MoFe3O6 in #146
functional: r2SCAN+U
net magnetic moment: 0.20 μB per atom

PdCs2I2Cl2 in #64
functional: r2SCAN+rVV10
formation energy: -1.44 eV per atom

RbBF4 in P4/nbm
functional: r2SCAN meta-GGA
net magnetic moment: 0.00 μB per atom

Hg2LaKO4 in #12
functional: r2SCAN meta-GGA
volume: 20.5 Å³ per atom

NiS2 (nickel disulphide) in #14
functional: DFT (PBE)
formation energy: -0.27 eV per atom
expt.: NiS2 (Pa-3): formation enthalpy = -124.9 kJ/mol (298 K)

Cs4TlBr5 in C2/m
functional: r2SCAN+rVV10
theoretical band gap: 4.31 eV

Re2CuTlO8 in #164
functional: r2SCAN+rVV10
shear modulus: 10 GPa
Young's modulus: 28 GPa

MgAu2O4 in I41
functional: r2SCAN meta-GGA
volume: 11.9 Å³ per atom

ThCuTlTeSe2 in #63
functional: HSE06 hybrid DFT
net magnetic moment: 0.00 μB per atom

GeP2 (germanium diphosphide) in #12
functional: r2SCAN meta-GGA
density: 3.28 g/cm³
cohesive energy: 3.57 eV/atom

CaY2O4 in Cmcm
functional: r2SCAN meta-GGA
net magnetic moment: 0.00 μB per atom

MgMn2Fe3O8 in Cm
functional: r2SCAN+U
net magnetic moment: 1.00 μB per atom

HfZrSe2S2 in P3m1
functional: r2SCAN+rVV10
net magnetic moment: 0.00 μB per atom

Fe2MnLiO4 in #1, element: Fe
functional: PBEsol+U+V (U and V by linear response)
largest moment of an atom by PBEsol+U+V: 4.18 μB

BiAu3S3 in R-3c
functional: r2SCAN+D4
formation energy: -0.15 eV per atom

Sc2LaS4 in #63
functional: r2SCAN+rVV10
density: 4.03 g/cm³
cohesive energy: 5.92 eV/atom
states at Fermi level: 0.33 per eV per atom

Na2W2O7 (disodium ditungstate) in #227
functional: r2SCAN meta-GGA
volume: 12.4 Å³ per atom
expt.: Na2W2O7 (Cmce): volume = 14.36 Å³/atom (diffraction)

TiFeN2 in #166
functional: r2SCAN meta-GGA
net magnetic moment: 0.00 μB per atom

Lu7Pt3 in P63mc
functional: r2SCAN meta-GGA
formation energy: -0.91 eV per atom

CdAg2SiSe4 in #121
functional: r2SCAN+rVV10
volume: 25.3 Å³ per atom

CdTe2 in Pa-3
functional: r2SCAN meta-GGA
volume: 31.4 Å³ per atom

Li3Ni4IrGa2 in R-3m
functional: r2SCAN meta-GGA
density: 8.60 g/cm³
cohesive energy: 3.85 eV/atom
states at Fermi level: 0.34 per eV per atom

VNb2MnO6 in #146
functional: the learned potential PET-OMATPES, at its own relaxed structure and not DFT's
volume in a learned potential, at its own relaxed structure: 11.44 Å³ per atom
formation energy in a learned potential, at its own relaxed structures: -2.395 eV per atom
energy above rivals in a learned potential, at its own relaxed structures: 70 meV per atom

RbBrCl2 in #140
functional: HSE06 hybrid DFT
theoretical least direct gap: 3.73 eV